{"formula": "TiCu3", "sg": "P63/mmc", "case": "Zn substituting for Cu, 1 in 18", "xc": "HSE06", "density of states N(E) averaged over approximately EF ± 0.4 eV [states/eV per atom]": 0.583}
{"formula": "Cs₂CuAgO₂", "sg": "Fmmm", "xc": "PBEsol", "mean atomic volume [Å^3/atom]": 24.9}
{"formula": "IrCo₃Te₈", "sg": "C2/m", "case": "2D slab, 2-layer", "xc": "HISS", "work function φ [eV]": 5.55}
{"formula": "Ba5Al5Sn", "sg": "P-6m2", "case": "Cd substituting for Sn, 1 in 4", "xc": "r²SCAN", "substitutional energy [eV]": 1.78}
{"formula": "SiSbTe₃", "sg": "R3̄", "case": "2D slab, 2-layer", "xc": "HSE06+D3", "computed min. direct gap [eV]": 1.517, "experimental value": "bulk SiSbTe3 (R-3): band gap = 0.6 eV (powder, optical absorption edge)"}
{"formula": "Ta2NbFe8Ga", "sg": "P3m1", "case": "neutral Ta vacancy (next to 12 Fe, 1 Ga and 3 Nb), 36-atom cell", "xc": "TASK", "remark": "doubtful: the result may have an error that comes from the set-up or the analysis", "net spin magnetic moment per cell [Bohr magnetons]": 11.57}
{"formula": "LaFeCoB₂", "sg": "I4̄m2", "xc": "HSEsol", "computed electronic band gap [eV]": 0.00}
{"formula": "Fr₂WF₆", "sg": "Fm3̄m", "case": "Sb substitutional on W, on 1 of 4 sublattice sites", "xc": "r²SCAN", "density of states N(E) averaged over approximately EF ± 0.4 eV [states/eV per atom]": 0.701}
{"formula": "Cd₃ZnSe₃Te", "sg": "Pmm2", "xc": "r²SCAN", "a [Å]": 4.311, "cell parameter along the b axis [Å]": 4.340, "c-axis lattice parameter [Å]": 12.29}
{"formula": "(112̄0) HgInPSe surface", "sg": "R3m", "case": "8.4 Å thick film", "xc": "HSE06", "average distance from each atom to its closest neighbor [Å]": 2.517, "slab thickness between the outermost nuclei [Å]": 6.867, "minimum nearest-neighbour distance [Å]": 2.457}
{"formula": "Ta5WCo4", "sg": "P4/mmm", "xc": "r²SCAN", "a [Å]": 3.179, "c-axis lattice parameter [Å]": 14.45, "theoretical density [g cm⁻³]": 15.06, "average distance from each atom to its closest neighbor [Å]": 2.661, "mean interatomic distance between tungsten and its 14 nearest neighbouring atoms [Å]": 2.918}
{"formula": "Li2RaGeTeSe3", "sg": "Cm", "xc": "HSE06", "mean atomic volume [Å^3/atom]": 28.4}
{"formula": "(110) Sc₅Ru₄In surface", "sg": "P4/mmm", "case": "9.1 Å thick film", "xc": "mBEEF", "work function φ [eV]": 4.03}
{"formula": "LaYCd₆", "sg": "P4/mmm", "xc": "vdW-DF-cx", "remark": "doubtful: it includes the strain energy of another functional's geometry", "formation energy per atom [eV atom⁻¹]": -0.32}
{"formula": "(110) CaCuO₂ surface", "sg": "Cmmm", "case": "8.1 Å thick film", "xc": "r²SCAN", "surface energy per unit area [J m⁻²]": 1.34}
{"formula": "(100) AgCu₄Al₂ surface", "sg": "I4/mmm", "case": "4.5 Å thick film", "xc": "PBEsol", "remark": "doubtful", "density of states N(E) averaged over approximately EF ± 0.2 eV [states/eV per atom]": 0.440}
{"formula": "InGa₃AlP₃As₂", "sg": "C222", "xc": "PBEsol", "remark": "doubtful: it relaxed to a cell whose proportions differ from the given one's by over 8%", "hole effective mass (harmonic mean over directions) [m_0]": 0.195, "enthalpy of mixing ΔH_mix from the I4̄m2 end members In₄AlP₃As₂ and Ga₄AlP₃As₂ [meV per atom]": 9.721}
{"formula": "YSc₂In₃Se₆", "sg": "C2/m", "case": "Cl substitutional on Se (site 1 of 2), on 1 of 18 sublattice sites", "xc": "r²SCAN", "remark": "doubtful: the cells may differ in a second way, such as a distortion that only some of them made, so their differences needn't come from the stated change", "a [Å]": 6.850, "cell parameter along the b axis [Å]": 11.85, "c-axis lattice parameter [Å]": 8.341, "average distance from the impurity site to the 6 nearest atoms [Å]": 3.195, "atomic volume change ΔΩ/Ω0 [%]": 2.550}
{"formula": "Ti5Si3O", "sg": "P63/mcm", "case": "neutral O vacancy, 36-atom cell", "xc": "OFR2", "density of states N(E) averaged over approximately EF ± 0.4 eV [states/eV per atom]": 0.567}
{"formula": "Ca₂AgZn₃Sn₄", "sg": "P4̄m2", "xc": "r²SCAN", "a [Å]": 4.511, "c-axis lattice parameter [Å]": 11.57}
{"formula": "Zr₈N₂O₃", "sg": "C2/m", "xc": "PBEsol", "density of states N(E) averaged over approximately EF ± 0.4 eV [states/eV per atom]": 0.466, "Hill shear modulus [GPa]": 102.6, "E_VRH [GPa]": 260.4, "VRH Poisson's ratio": 0.269, "longitudinal sound speed in the polycrystalline material [km s⁻¹]": 6.757, "S-wave velocity of the polycrystalline material [km s⁻¹]": 3.796}
{"formula": "Fe₄Pd₂Pt₃", "sg": "Fmm2", "xc": "HSE06", "remark": "doubtful: it includes the strain energy of another functional's geometry", "enthalpy of mixing ΔH_mix from the I4/mmm end members Fe₄Pd₅ and Fe₄Pt₅ [meV per atom]": -11.58}
{"formula": "HfTaS3Se", "sg": "Pm", "case": "sheet, 3 layers", "xc": "HSEsol", "computed electronic band gap [eV]": 0.00}
{"formula": "(110) Zr₂Ni₂GeSb surface", "sg": "I4̄2d", "case": "8.4 Å thick film", "xc": "r2SCAN+rVV10", "work function φ [eV]": 4.24}
{"formula": "BeHgS2", "sg": "Pmn21", "xc": "PBEsol", "hole effective mass (harmonic mean over directions) [m_0]": 0.911, "Hill shear modulus [GPa]": 32.01, "E_VRH [GPa]": 83.58, "highest zone-center phonon frequency of the computed cell [cm^-1]": 560.3, "VRH Poisson's ratio": 0.306, "longitudinal sound speed in the polycrystalline material [km s⁻¹]": 4.360}
{"formula": "ordered Hf₀.₂Ti₀.₈S₂", "sg": "P3̄m1", "xc": "r2SCAN+D3(BJ)", "a [Å]": 3.455, "c-axis lattice parameter [Å]": 28.63}
{"formula": "MoPd7Rh", "sg": "Fmm2", "xc": "optB88-vdW", "remark": "doubtful: it includes the strain energy of another functional's geometry", "enthalpy of mixing ΔH_mix from the I4/mmm end members MoPd₈ and MoRh₈ [meV per atom]": 11.24}
{"formula": "Ca₂MgPt₄Si₃", "sg": "P4̄m2", "case": "Pb substitutional on Si (4-fold site), on 1 of 12 sublattice sites", "xc": "PBEsol", "density of states N(E) averaged over approximately EF ± 0.4 eV [states/eV per atom]": 0.491}
{"formula": "(101) Hf₃Ge₂ surface", "sg": "P4/mbm", "case": "6.5 Å thick film", "xc": "HSE06", "computed electronic band gap [eV]": 0.00, "experimental value": "bulk Hf3Ge2 (P4/mbm): band gap = 0 eV (metallic, no gap)"}
{"formula": "barium iron tantalate (Ba₂FeTaO₆)", "sg": "P4/mmm", "case": "N substitutional on O (next to 2 Ta), on 1 of 24 sublattice sites", "xc": "PBEsol", "remark": "not the ground state; doubtful", "net spin magnetic moment per cell [Bohr magnetons]": 15.94}
{"formula": "Be₂La₂O₅", "sg": "C2/c", "case": "Br substitutional on O (site 3 of 4), on 1 of 20 sublattice sites", "xc": "r²SCAN", "net spin magnetic moment per cell [Bohr magnetons]": 1, "highest spin magnetic moment among all atomic sites [Bohr magnetons]": 0.175}
{"formula": "Mg₈Rh₂Au", "sg": "C2/m", "xc": "PBEsol", "Debye temperature from elastic wave velocities [K]": 298.6}